Hf4ZnGa (P4/mcc), (101) surface, 8.1 Å film / r²SCAN / density of states within about 0.2 eV of the Fermi level 0.980 states/eV per atom
ZrCd (P4/nmm), (110) surface, 8.7 Å film / r²SCAN / density of states within about 0.2 eV of the Fermi level 0.793 states/eV per atom
MnPt2Ni5 (Pmmm), Pt_Mn[0], 32-atom cell / r²SCAN / density of states within about 0.4 eV of the Fermi level 0.953 states/eV per atom / spin polarisation near the Fermi level -60.36 % / net spin moment of the cell 30.98 μB / largest spin moment on one atom 3.900 μB
Ni4Ga3Ge (R3), Ge_Ni[0] (next to 6 Ga, 1 Ge and 6 Ni), 32-atom cell, from the pure elements / MACE-MPA-0 (machine-learned potential) / formation energy 2.40 eV
Mo2GaC MAX phase (P63/mmc), F substituting for C, 1 in 8 / PBEsol+DMFT / largest lasting moment of a d shell in the paramagnet 0.158 μB / largest instantaneous moment of a d shell 1.755 μB
HfPt2S2Se4 (C2/m), ultrathin sheet, 1 layer / r²SCAN+D3(BJ) / formation energy -0.77 eV/atom
Zr3Ir2NiZnAl2 (Cm), Ta_Zr (site 1 of 2), 1 in 9 / r²SCAN / density of states within about 0.4 eV of the Fermi level 0.508 states/eV per atom
Ba5AgZn4 (P4/mmm), (110) surface, 8.5 Å film / r²SCAN / mean distance to the nearest neighbour 3.432 Å / distance between the film's outermost nuclei 5.811 Å / shortest distance between two atoms 3.333 Å
Li3Hg2In3S8 (P-4) / SevenNet-0 (machine-learned potential) / elastic constant C44 21.60 GPa / highest zone-centre vibration of the computed cell 332.5 cm⁻¹ / Poisson's ratio (Hill average) 0.320 / longitudinal speed of sound in a polycrystal 3.547 km/s / transverse speed of sound in a polycrystal 1.826 km/s / elastic Debye temperature 210.2 K
Pb2SeTe (R3m), (11-20) surface, 6.5 Å film / HSEsol / computed smallest direct gap 1.525 eV; vs expt.: bulk PbSe0.5Te0.5 (alloy, Fm-3m): band gap 0.3 eV (300 K, optical gap)
Ag2WSe4 (I-42m), ultrathin sheet, 2 layers / HSE06 / ionization energy 5.64 eV
YHfCo4 (F-43m), Lu_Y, 1 in 4 / GGA-PBEsol (remark: doubtful: two programs disagree under PBEsol) / net spin moment of the cell 11.24 μB
VCo7 (Fm-3m), neutral vanadium-on-Co antisite defect (next to 12 Co), 32-atom cell / r²SCAN (remark: doubtful) / mean outward shift of the defect site's first shell of neighbours 0.021 Å / largest shift of a host atom 0.021 Å
La5RuSe4 (I4/m), (110) surface, 13.4 Å film / PET-OMAD-S (machine-learned potential) / surface energy 0.60 J/m2
Ag2ZnAsS4 (I-4), Ag_As[0], 32-atom cell, from the pure elements / r²SCAN+D3(BJ)-ATM / formation energy -0.09 eV
C3NH5Br, I substituting for Br in a sheet, 1 in 4 / r²SCAN+D3(BJ)-ATM (remark: doubtful: the cell isn't fully relaxed) / electron affinity 3.01 eV
CrRhNi2 (F222), neutral Ni vacancy (site 2 of 2), 32-atom cell / GGA-PBEsol / density of states within about 0.4 eV of the Fermi level 1.254 states/eV per atom / largest spin moment on one atom 1.439 μB
OsRuP4 (P2/m), (110) surface, 7.5 Å film / r²SCAN / surface energy 1.70 J/m2
IrPdCuGa (F-43m) / PET-OMat-S (machine-learned potential) / shear modulus (Hill average) 62.98 GPa / Young's modulus (Hill average) 170.3 GPa / elastic constant C11 233.1 GPa / elastic constant C12 171.6 GPa / elastic constant C44 101.3 GPa / Poisson's ratio (Hill average) 0.352
Sn4AsTe7 (P-3m1), Br_Te (site 4 of 4), 1 in 21 / OFR2 / density of states within about 0.4 eV of the Fermi level 0.412 states/eV per atom
Ru3PtPd2Si3 (Pm) / r²SCAN / lattice constant a 6.094 Å / lattice constant b 3.771 Å / lattice constant c 6.176 Å
Be2HgZn3S6 (C2) / sX-LDA / computed band gap 2.81 eV
Nb12MoW3 (I4/mmm) / GGA-PBEsol / density of states within about 0.4 eV of the Fermi level 1.083 states/eV per atom / energy of mixing from Nb3Mo and Nb3W in the P4/mmm structure -0.291 meV/atom
MgCdS2 (Pmc21), (010) surface, 14.1 Å film / HSE06 / mean distance to the nearest neighbour 2.448 Å / distance between the film's outermost nuclei 11.99 Å / shortest distance between two atoms 2.400 Å
LaPtGa2Al4 (P4/mmm) / r²SCAN / lattice constant a 4.286 Å / lattice constant c 8.225 Å / density 6.390 g/cm³ / mean distance to the nearest neighbour 2.611 Å / mean distance from Pt to its 8 nearest neighbours 2.551 Å
CoPt2Ni (R-3m), (10-10) surface, 7.7 Å film / HSE06 / net magnetic moment 0.96 μB/atom
Ta6Mo (I4/mmm), vanadium on the Ta site (site 2 of 3), 1 in 30 / GGA-PBEsol / density of states within about 0.4 eV of the Fermi level 1.172 states/eV per atom
Cd2ZnSe3 (Imm2), Ga substituting for Cd, 1 in 10 / r²SCAN / lattice constant a 4.201 Å / lattice constant b 12.68 Å / lattice constant c 5.995 Å / mean distance from the doped site to its 4 nearest neighbours 2.520 Å / change in volume per atom -0.092 %
Mg4PdBi (C2/c), (001) surface, 10.5 Å film / GGA-PBEsol / surface energy 0.85 J/m2
orthorhombic SrCuO2, Ru_Cu, 1 in 8 / GGA-PBEsol (remark: doubtful) / spin polarisation near the Fermi level -16.77 % / net spin moment of the cell 2.728 μB
Nb2Ni2GeSi (Pmc2_1), (110) surface, 9.8 Å film / OFR2 / work function 3.61 eV
WMoGeSi3 (P4mm), Mo_W[0], 24-atom cell / r²SCAN / density of states within about 0.4 eV of the Fermi level 0.118 states/eV per atom